DFT results

[r2SCAN+D3(BJ)] CsH₂I [Pmmn] (remark: doubtful: it includes the strain energy of another functional's geometry): E_f = -0.98 eV/atom
[vdW-DF3-opt1] Al₂NP [P3m1], at 2.5 GPa: calculated electronic band gap = 0.00 eV
[DFT-r2SCAN] Ni₂CuMo [Pmm2]: density = 9.578 g/cm3, avg. NN distance r_NN = 2.519 Å, unit cell dimension a = 2.532 Å, b lattice parameter = 4.226 Å, cell length c = 4.486 Å, average nearest-neighbor distance at the 12-coordinate Cu site = 2.571 Å
[PET-OMAD-S (machine-learned potential)] Ti4Pt4In2BiSb [I-4], +4.5% uniaxial strain along [110]: mean atomic volume = 20.2 Å³ per atom
[DFT-r2SCAN] PbLiCsF₆ [P312]: E_f = -2.62 eV/atom
[DFT-PBEsol] LiCsTeBr₅Cl [P1]: S-wave velocity of the polycrystalline material = 1.124 km/s, Debye temperature (elastic) = 112.7 K
[DFT-PBEsol] Zn₂RbCsP₂ [P-3m1]: Debye temperature (elastic) = 277.3 K
[rev-vdW-DF2] PtTeI₂ [P2₁/m]: average electron effective mass = 0.38 m₀
[AFQMC] zinc-blende AlSb: mean atomic volume = 28.9 Å³ per atom; vs measured: volume = 28.86 Å³/atom (diffraction)
[DFT-r2SCAN] InRu₂Zr [Fm-3m]: ρ(300 K) = 27.8 μΩ cm
[BEEF-vdW] Ti₃S₂Se₄ [P3m1], -0.5% biaxial strain in the (0001) plane: calculated electronic band gap = 0.00 eV
[DFT-PBEsol] In2Al2NSb3 [Pmm2]: compression modulus = 61 GPa
[r2SCAN+D3(BJ)] MgGeAsP [I2₁2₁2₁]: direction-averaged hole mass m_h (harmonic mean) = 0.262 m₀, highest Γ-point phonon frequency of the simulation cell = 375.0 cm-1
[SCAN0] Sn₂Ge₃Se₂Te₃ [R3m]: calculated E_g (direct) = 1.342 eV
[PBEsol+D3(BJ)] LaFBr2 [P63/mmc], +1.5% uniaxial strain along [11-20], other dimensions held (remark: doubtful: it relaxed to a cell whose proportions differ from the given one's by over 8%): E_strained − E_unstrained = 1.796 meV per atom, applied uniaxial stress (σ > 0 for tension) = 1.490 GPa
[MACE-MPA-0 (machine-learned potential)] Ta3NbMo2 [P4/mmm]: mean atomic volume = 17.4 Å³ per atom
[PET-MAD-S 1.6 (machine-learned potential)] Ga₂Ti₄CN [P-3m1]: mean atomic volume = 13.3 Å³ per atom
[optPBE-vdW] CrMn2Ni [Fm-3m], +2.4% biaxial strain in the (001) plane (remark: doubtful; without LO-TO splitting): maximum zone-center phonon frequency (no LO-TO splitting) = 246 cm-1
[DFT-PBEsol] AuRbClF₂ [C2/m] (remark: doubtful): relative permittivity ε_r (electronic contribution, averaged over directions) = 2.709, long-wavelength refractive index n_∞ averaged over polarisation directions = 1.646
[DFT-r2SCAN] FeAgO₂ [I-42d]: mean atomic volume = 13.7 Å³ per atom; vs measured: FeAgO2 (R-3m): volume = 12.39 Å³/atom (diffraction)
[DFT-r2SCAN] ordered PtS₁.₇₅Te₀.₂₅ [R3m]: Hill shear modulus = 28.72 GPa, Hill-averaged Young's modulus = 73.88 GPa, elastic stiffness constant C11 = 96.82 GPa, elastic stiffness constant C12 = 36.74 GPa, elastic stiffness constant C13 = 35.33 GPa
[DFT-HSE06] CaBaOTe [P6₃mc]: average electron effective mass = 0.35 m₀
[vdW-DF3-opt2] ZrTiZn2Cu2In2 [P-4m2]: mean atomic volume = 16.3 Å³ per atom
[PET-MAD-S 1.6 (machine-learned potential)] CdSbP [C2]: Hill shear modulus = 19.91 GPa, Hill-averaged Young's modulus = 50.62 GPa, Poisson's ratio (Voigt–Reuss–Hill average) = 0.271, longitudinal sound speed in the polycrystalline material = 3.420 km/s, S-wave velocity of the polycrystalline material = 1.916 km/s, Debye temperature (elastic) = 211.5 K
[DFT-HSE06] InRb₂CsBr₃Cl [Pm]: E_f = -1.66 eV/atom
[PET-OMat-S (machine-learned potential)] CdSnN2 [I-42d]: mean atomic volume = 16.1 Å³ per atom
[SevenNet-l3i5 (machine-learned potential)] SnLa₂N [R-3m]: lowest optical phonon frequency at Γ (imaginary shown as negative) = 70.55 cm-1
[DFT-r2SCAN] zinc-blende Si₀.₅Ge₀.₅, at 6 GPa: unit cell dimension a = 5.431 Å, density = 4.177 g/cm3, avg. NN distance r_NN = 2.352 Å, shortest bond length from Ge to its first coordination sphere = 2.352 Å, longest Ge bond length in the first coordination shell = 2.352 Å, relative volume change = -5.982 %
[DFT-r2SCAN] PtPdW [Cmcm]: N(E) within ~0.2 eV of E_F = 0.584 states/eV per atom
[rVV10] TaS₂ [R-3m], -2.4% biaxial strain in the (0001) plane: lowest optical phonon frequency at Γ (imaginary shown as negative) = 215.9 cm-1
[DFT-PBEsol] PdBaTe₂O₆ [C2/c] (remark: without LO-TO splitting): maximum zone-center phonon frequency (no LO-TO splitting) = 767 cm-1
[Stillinger-Weber (force field)] Hg₃SeTe₂ [I-4m2], -2.25% uniaxial strain along [100], other dimensions held: E_strained − E_unstrained = 3.438 meV per atom, applied uniaxial stress (σ > 0 for tension) = -1.537 GPa